MS2 predicts that rhombohedral boron carbide (space group #166) has a calculated E_g (direct) of 1.99 eV. In experiments on it, the band gap is 2.09 eV (boron carbide, exact stoichiometry not stated; later revised value).
RPBE predicts that half-Heusler CoZrSb has an incompressibility of 127 GPa. When it is measured, the bulk modulus is 135 GPa.
GGA-PBE predicts that rhombohedral Bi (space group R-3m) has a longitudinal wave velocity v_l of 2.22 km/s, a shear-wave speed of 1.17 km/s and a T_Debye of 111 K. Experimentally, it has a longitudinal speed of sound of 2.18 km/s (plate (bulk) velocity), a transverse speed of sound of 1.1 km/s (polycrystal, 293 K) and a Debye temperature of 120 K (compiled low-temperature limit).
SCAN predicts that potassium red bronze (Mo3KO9) has a calculated E_g (direct) of 0.77 eV.
vdW-DF3-opt2 predicts that ferrite (iron) has an a-axis length of 2.806 Å. Measurements on it find a = 2.87 Å (α).
HSE06+D3 gives Li2WO6Te (space group #14) a calculated E_g (direct) of 4.85 eV.
HSE predicts that α-cobalt iodide (space group #164) (geometry from r2SCAN+U with rVV10 dispersion) has a calculated E_g (direct) of 2.71 eV.
B3LYP predicts that Li2EuGeS4 (space group I-42m) (on the r2SCAN structure) has a calculated electronic band gap of 2.28 eV. As measured, Li2EuGeS4 (I-42m) has a band gap of 2.54 eV.